hexagonal Co3Ge2SiTi3 (P-6, No. 174), (0001)-plane biaxial strain: +1%
functional: PBEsol
lattice parameter along the a axis: 6.095 Å
cell length c: 3.686 Å
calculated density: 6.914 g/cm^3
mean nearest-neighbour distance: 2.406 Å
minimum first-shell distance around Si: 2.307 Å
distance from Si to its farthest first-shell neighbor: 2.558 Å

monoclinic lithium chromium diphosphate (LiCrP2O7) (P2_1, No. 4)
functional: PBE+U
formation enthalpy: -2.69 eV atom⁻¹

orthorhombic C2NiY (Amm2, No. 38)
functional: LAK
atomic volume: 12.5 Å^3/atom

CrMn3O8 (C2/m)
functional: PET-OMat-S (machine-learned potential)
atomic volume: 9.8 Å^3/atom

cubic FeO6Pb2Zr (Fm-3m, No. 225)
functional: r2SCAN
near-Fermi-level density of states (DOS, window half-width ≈ 0.2 eV): 0.384 states/eV per atom
spin polarisation near the Fermi level: -99.99 %
highest spin moment of any atom: 1.701 μ_B

orthorhombic ordered Ge0.25Si0.75 (Pmn2_1, No. 31), (010)-plane biaxial strain: +1.5%
functional: GFN1-xTB (tight binding)
lowest optical phonon frequency at Γ (imaginary shown as negative): 83.91 cm-1

trigonal C5Ge (P3m1, No. 156), (0001)-plane biaxial strain: -1.2%
functional: PBEsol
lattice parameter along the a axis: 2.733 Å
cell length c: 6.906 Å
calculated density: 4.930 g/cm^3
mean nearest-neighbour distance: 1.586 Å
minimum first-shell distance around C: 1.498 Å
distance from C to its farthest first-shell neighbor: 1.660 Å

HfTiN2 (P-3m1)
functional: PW91
density of states at the Fermi level: 0.418 states/eV per atom
mean magnitude of the group velocity on the Fermi surface: 4.052 10⁵ m/s

CsSbP2O8 (P-3), +0.8% uniaxial strain along [0001]
functional: PBEsol
atomic volume: 15.7 Å^3/atom
expt.: unstrained CsSbP2O8 (P-3): volume = 15.50 Å³/atom (293 K, diffraction)

rhombohedral BaHfO6Sc2 (R32, No. 155)
functional: PBE
formation enthalpy: -3.17 eV atom⁻¹

orthorhombic Al4Cu2NiPt (Pmmm, No. 47), (001)-plane biaxial strain: -2%
functional: PBE
near-Fermi-level density of states (DOS, window half-width ≈ 0.2 eV): 0.256 states/eV per atom
strain energy per atom: 5.191 meV per atom
mean in-plane normal stress in the tension-positive convention: -2.604 GPa

α-trigermanium tetranitride
functional: PET-MAD-S 1.6 (machine-learned potential)
bulk modulus: 180 GPa
expt.: bulk modulus = 178 GPa (α)

Fe2PBr (P4mm), spins ferromagnetic
functional: LDA
near-Fermi-level density of states (DOS, window half-width ≈ 0.4 eV): 0.794 states/eV per atom
spin polarisation near the Fermi level: -24.30 %
highest spin moment of any atom: 2.075 μ_B

GeS2Se2Sn, two-dimensional structure
functional: PBE
calculated Eg: 0.27 eV

inverse Heusler AlCoCr2
functional: PBE
remark: doubtful
near-Fermi-level density of states (DOS, window half-width ≈ 0.2 eV): 0.837 states/eV per atom
mean magnitude of the group velocity on the Fermi surface: 1.633 10⁵ m/s

cubic Mg4N4Sn (P-43m, No. 215)
functional: PBE
remark: without LO-TO splitting
highest optical phonon frequency at Γ: 592 cm-1

SnGeS3Se (Ima2), +3% biaxial strain in the (001) plane
functional: PBE0
calculated Eg: 1.45 eV

low-temperature Ni3Sn2
functional: PET-MAD-S 1.6 (machine-learned potential)
atomic volume: 14.8 Å^3/atom

tetragonal NiRuSi4 (P4/mmm, No. 123), (110)-plane biaxial strain: +1.5%
functional: PBE
lattice parameter along the a axis: 3.873 Å
cell length c: 5.761 Å
calculated density: 5.231 g/cm^3
mean nearest-neighbour distance: 2.383 Å
minimum first-shell distance around Si: 2.368 Å
distance from Si to its farthest first-shell neighbor: 3.036 Å

Pb2ZrTiO6 (P4mm), +0.5% uniaxial strain along [110]
functional: PBEsol
atomic volume: 13.5 Å^3/atom

TiZrC2 (P4/mmm), on the lattice of HfZrC2
functional: PBE
near-Fermi-level density of states (DOS, window half-width ≈ 0.2 eV): 0.162 states/eV per atom
mean magnitude of the group velocity on the Fermi surface: 4.777 10⁵ m/s

trigonal ordered Hf1.5Zr1.5C2 (P3m1, No. 156)
functional: r2SCAN
calculated density: 9.199 g/cm^3
mean nearest-neighbour distance: 2.253 Å
lattice parameter along the a axis: 3.295 Å
cell length c: 16.45 Å
average distance from the Zr site to its first coordination shell: 2.313 Å

AsTaTe4 (Cmmm), at 1 GPa
functional: PBE
calculated Eg: 0.00 eV

hexagonal SeSnTe (P6_3mc, No. 186), under an applied pressure of 0.5 GPa
functional: vdW-DF-C09
near-Fermi-level density of states (DOS, window half-width ≈ 0.2 eV): 0.619 states/eV per atom